According to r2SCAN, FePtO3 [No. 148] (remark: not the ground state) has a density of states N(E) averaged over approximately EF ± 0.2 eV of 0.765 states/eV per atom and a maximum local spin moment of 3.637 μ_B.
According to WC, AuCu5In2 [No. 139] has a density of states N(E) averaged over approximately EF ± 0.2 eV of 0.288 states/eV per atom.
According to optB88-vdW, Mg2PtPd [P4/mmm] has a density of states N(E) averaged over approximately EF ± 0.2 eV of 0.274 states/eV per atom and an average Fermi velocity of 9.204 10⁵ m/s.
According to r2SCAN, HfTi3CN3 [Pm-3m] has a density of states N(E) averaged over approximately EF ± 0.2 eV of 0.345 states/eV per atom, a Hill-averaged shear modulus GH of 204.8 GPa, a Hill Young's modulus EH of 495.7 GPa, an elastic stiffness coefficient c11 of 617.9 GPa, an elastic stiffness coefficient c12 of 119.1 GPa and an elastic stiffness coefficient c44 of 179.4 GPa.
According to r2SCAN+D3(BJ)-ATM, beta-lithium aluminide [No. 227] (+2.25% biaxial strain parallel to (110), zero out-of-plane strain) has a density of states N(E) averaged over approximately EF ± 0.2 eV of 0.154 states/eV per atom, an average Fermi velocity of 5.408 10⁵ m/s, an isotropically averaged Drude plasma energy of 2.638 eV, a bulk resistivity × MFP, directional mean of 41.56 10⁻¹⁶ Ω m², an E(ε) − E(0) of 6.585 meV atom⁻¹ and a ⟨σ∥⟩ (tension positive) of 2.854 GPa.
At the LDA level, TaPd [No. 51] shows a density of states N(E) averaged over approximately EF ± 0.2 eV of 0.909 states/eV per atom and an average Fermi velocity of 3.763 10⁵ m/s.
In the lab, unstrained MgCeSn (Pnma) shows an ordered moment of 1.45 μB (for Ce, 2 K, neutron powder diffraction). At the r2SCAN level, MgCeSn [I4/mmm] (+1% biaxial strain in the (100) plane) shows a density of states N(E) averaged over approximately EF ± 0.2 eV of 0.493 states/eV per atom, a spin polarization near EF of 44.94 %, a maximum local spin moment of 1.053 μ_B, an E(ε) − E(0) of 1.729 meV atom⁻¹ and a ⟨σ∥⟩ (tension positive) of 0.982 GPa.
At the TASK level, WRuCu2 [No. 119] shows a density of states N(E) averaged over approximately EF ± 0.2 eV of 0.432 states/eV per atom and an average Fermi velocity of 3.371 10⁵ m/s.
At the r2SCAN level, HfRuFeAl [F-43m] shows a density of states N(E) averaged over approximately EF ± 0.2 eV of 0.943 states/eV per atom, an average Fermi velocity of 2.197 10⁵ m/s, a spin polarization near EF of -85.61 % and a maximum local spin moment of 1.235 μ_B.
According to optB86b-vdW, TiRu2RhAl2 [Cmmm] has a density of states N(E) averaged over approximately EF ± 0.2 eV of 0.412 states/eV per atom.
At the WC level, Nb2Ru3Co [No. 166] (in the Nb2Fe3Co lattice) shows a density of states N(E) averaged over approximately EF ± 0.2 eV of 0.987 states/eV per atom.
According to WC, Hf2Ti2GeSi [P4mm] has a density of states N(E) averaged over approximately EF ± 0.2 eV of 0.824 states/eV per atom.